According to LDA, BaIr2In5 (Immm) (remark: doubtful: it includes the strain energy of another functional's geometry) has a formation enthalpy of -0.3 eV/atom.
At the PBEsol level, NbNi5Mo6 (Immm) shows a near-Fermi-level density of states (DOS, window half-width ≈ 0.4 eV) of 1.196 states/eV per atom.
At the vdW-DF3-opt2 level, Ge3S2Te4 (P3m1) (at 3 GPa) shows a mean atomic volume of 23 Å3/atom.
According to PET-MAD-S 1.6+D3(BJ) (machine-learned potential), carbon dioxide (CO2) (Pnma) (at 3 GPa) (remark: without LO-TO splitting) has a top zone-centre optical mode of 2354 1/cm. Measurements on CO2 (alpha-CO2 (cubic), Pa-3) find a highest zone-centre phonon of 2344 cm⁻¹ (film, 65 K, infrared transmission spectroscopy).
At the HSE06 level, Ca3FeNb2O9 (P-3m1) (at 3 GPa) shows a calculated electronic band gap of 0.0 eV.
At the PET-OMAD-S (machine-learned potential) level, HgPbZn2Te4 (C2/m) shows a Hill shear modulus of 18.34 GPa, a polycrystalline Young's modulus (Hill) of 49.32 GPa, a Poisson's ratio (Hill) of 0.345, an aggregate compressional wave velocity V_P of 3.046 km/s, an aggregate shear-wave velocity V_S of 1.483 km/s and a θ_D^el of 167.2 K.
According to HSE06, Ag2SnSe2Te (Cmc21) (at 1 GPa) has a calculated direct gap E_g,dir of 0.867 eV.
At the GLLB-SC level, alpha-silver gallium oxide (biaxial ε_∥ = +2.25%, (0001) plane) shows a CBM effective mass of 0.34 mₑ.
At the PET-OMat-S (machine-learned potential) level, CsErS2 (P63/mmc) (remark: not the ground state; without LO-TO splitting) shows a top zone-centre optical mode of 276 1/cm.
At the GFN1-xTB (tight binding) level, ordered Ge0.625Si0.375 (P-4m2) shows a bulk modulus B_0 of 76 GPa.
At the rVV10 level, Mg8Te3Se5 (Cm) shows a minimum optical phonon frequency ω_min at the Γ point (imaginary modes negative) of 36.41 1/cm.
According to LDA, Ti2PdS6 (P-1) (remark: doubtful: the gap is so narrow that the bands may be inverted) has a hole effective mass (harmonic mean over directions) of 0.941 mₑ.
At the rSCAN level, Zr2TaSb (P4/mmm) shows a near-Fermi-level density of states (DOS, window half-width ≈ 0.2 eV) of 0.515 states/eV per atom and an avg. Fermi velocity v_F of 4.469 10⁵ m/s.
According to PBEsol, GdYP2 (R-3m) has a mean atomic volume of 22 Å3/atom.
At the PBEsol level, Co7Al (Fm-3m) (biaxial ε_∥ = +1.6%, (001) plane) shows a near-Fermi-level density of states (DOS, window half-width ≈ 0.2 eV) of 1.358 states/eV per atom, a spin polarization near E_F of -64.96 %, a largest local magnetic moment (spin contribution) of 1.552 μ_B, a ΔE vs. the undeformed cell of 3.172 meV atom⁻¹ and an average in-plane stress (σ_xx + σ_yy)/2 (tensile > 0) of 2.804 GPa.
At the HSE06+D3(BJ) level, C6H4N2Se (P21/c) shows a minimum optical phonon frequency ω_min at the Γ point (imaginary modes negative) of 32.29 1/cm.
At the PET-MAD-S 1.6 (machine-learned potential) level, NbZn2Ge (P4/mmm) shows a mean atomic volume of 15 Å3/atom.
At the HSE06+D3 level, C14H14N4O6 (P-1) shows a lattice parameter along the a axis of 3.750 Å, a lattice parameter b of 7.429 Å, a lattice constant c of 12.33 Å, a mass density of 1.631 g cm⁻³, a mean nearest-neighbour distance of 1.134 Å and a shortest O–X distance (X in the first shell) of 1.240 Å. Experiment gives C14H14N4O6 (P-1) a = 3.671, b = 7.603, c = 12.478 Å (single crystal, 100 K, single-crystal X-ray diffraction, on the paper's own axes).
According to MN12-SX, C5H6IN3O2 (P212121) (at 2 GPa) has a calculated direct gap E_g,dir of 2.506 eV. When C5H6IN3O2 (P212121) at ambient pressure is measured, the optical gap is 2.53 eV (UV-Vis transmission cutoff).
According to LDA, Ga2S2Se (R-3m) (on the lattice of Sc2S2Se) has a near-Fermi-level density of states (DOS, window half-width ≈ 0.2 eV) of 0.222 states/eV per atom.
According to r2SCAN, CaTiP2O8 (C2/m) has a calculated electronic band gap of 2.8 eV.
At the HSE06 level, BaSn2Te3 (P-3m1) (+2.4% [0001] uniaxial strain) shows a mean transverse strain ε_trans of -0.846 %.
According to optB88-vdW, δ-TaN (Fm-3m) has a mean atomic volume of 11 Å3/atom. As measured, TaN (P6/mmm) has a volume of 11.31 Å³/atom (diffraction).
At the PET-OMAD-S (machine-learned potential) level, potassium thioarsenate (K3AsS4) (I-42m) (remark: without LO-TO splitting) shows a top zone-centre optical mode of 402 1/cm.
At the GFN1-xTB (tight binding) level, AgCu2Cl4 (P-42m) shows a mean atomic volume of 26 Å3/atom.
At the PET-OMAD-S (machine-learned potential) level, Cu3Bi (I4/mmm) shows a minimum optical phonon frequency ω_min at the Γ point (imaginary modes negative) of 43.14 1/cm.
According to r²SCAN+D3(BJ), C3H6N8 (P-1) (at 3 GPa) has a lattice parameter along the a axis of 5.942 Å, a lattice parameter b of 6.787 Å, a lattice constant c of 7.737 Å, a mass density of 1.997 g cm⁻³, a mean nearest-neighbour distance of 1.165 Å and a shortest C–X distance (X in the first shell) of 1.304 Å.
According to PBEsol, Mo3Rh (Pm-3n) (biaxial ε_∥ = -0.75%, (110) plane) has a mean atomic volume of 15 Å3/atom.
According to r2SCAN, SrCa2Ga4O9 (R32) (in the unit cell of SrCa2In4O9) has a calculated direct gap E_g,dir of 1.787 eV.
According to PBEsol, AgAuAl (Amm2) has a mean atomic volume of 16 Å3/atom.
According to AM05, V2N (P42/mnm) (remark: without LO-TO splitting) has a top zone-centre optical mode of 700 1/cm.
According to PET-OMat-S (machine-learned potential), VWGe (P4/nmm) has a minimum optical phonon frequency ω_min at the Γ point (imaginary modes negative) of 97.90 1/cm.